First-principles data

anti-rutile dititanium nitride by r2SCAN => net magnetic moment μ 0.00 Bohr magnetons per atom
BaBi2Sb in P4/mmm, no. 123 by r2SCAN => calculated bandgap 0.00 eV
ScHO in F-43m, no. 216 by r2SCAN+D4 => ΔEf -2.44 eV atom⁻¹
NaBiTe2 in R-3m by HSE06 => net magnetic moment μ 0.00 Bohr magnetons per atom
Li4MgWN4 in Pmmn, no. 59, temperature: 300 by r2SCAN => lattice thermal conductivity κL in the c direction at 300 K from the phonon BTE with the r2SCAN functional 7.91 W/(m·K)
TaP in P-6m2 by r2SCAN => electrical resistivity at 300 K 19.7 μΩ cm [measured: TaP (I41md): resistivity = 77.98 μΩ cm (single crystal, in the basal plane, 300 K, dc transport in a PPMS)]
CsAlTe2 in I-4m2 by r2SCAN+rVV10 => ΔEf -0.94 eV atom⁻¹
beta-gallium oxide hydroxide by r2SCAN+D4 => ΔEf -1.75 eV atom⁻¹ [measured: GaO(OH) (Pnma): formation enthalpy = -705.1 kJ/mol (powder, from solubility measurements and heat-capacity entropy)]